[PBEsol] Ti₃NbCo₈ (P4̄m2), -2% uniaxial strain along [110]: calculated electronic band gap = 0.0 eV
[PBEsol] Na₆S₅O (P31m): electron band mass = 0.35 m₀
[HSE06] Na2SrV4O12 (P4/nbm), +3% uniaxial strain along [110]: calculated electronic band gap = 4.5 eV
[PBE] LaBiAl₂O₆ (R32), +1.5% biaxial strain in the (0001) plane: electron band mass = 0.33 m₀
[LDA] rock salt magnesium oxide: Hill-averaged Poisson ratio = 0.190, longitudinal wave speed cL in a polycrystal = 9.819 km/s, vt (polycrystal) = 6.075 km/s, Debye temperature from elastic wave velocities = 958.5 K; vs experimental value: Poisson's ratio 0.18 (rock salt, 293 K), longitudinal speed of sound 9.692 km/s (periclase, single crystal, 298 K, isotropic average from single-crystal data), transverse speed of sound 6.049 km/s (rock salt, 300 K, Hill average from single-crystal constants, ultrasonic pulse), Debye temperature 940 K
[PBE+D3(BJ)] Sn2SSeTe2 (P3m1): mass per unit volume = 6.192 g/cm3, average nearest-neighbor distance = 2.804 Å, a-axis length = 3.915 Å, lattice parameter c = 24.40 Å
[r2SCAN+SOC] TaWMoP₃ (P6̄m2): mean density of states in a window of roughly ±0.4 eV centred on EF = 0.389 states/eV per atom
[r2SCAN] ordered MoSe₀.₅Te₁.₅, sheet, +0.5% uniaxial strain along a shortest lattice vector (remark: doubtful): ionization potential (IP) = 5.3 eV
[PBE+D3(BJ)] alpha-bismuth monoiodide (C2/m): cell volume per atom = 39 Å³ per atom; vs experimental value: volume 39.31 Å³/atom (diffraction)
[PBEsol] LiPSe2 (Cc) (remark: without LO-TO splitting): ω_max(Γ) = 384 cm⁻¹
[PET-OMAD-S (machine-learned potential)] ordered Ta₀.₇₅Nb₀.₂₅C (C2/m): heat of formation = -0.7 eV/atom
[PBEsol] InGa3Al2P2As4 (P1), -1% uniaxial strain along [100]: cell volume per atom = 23 Å³ per atom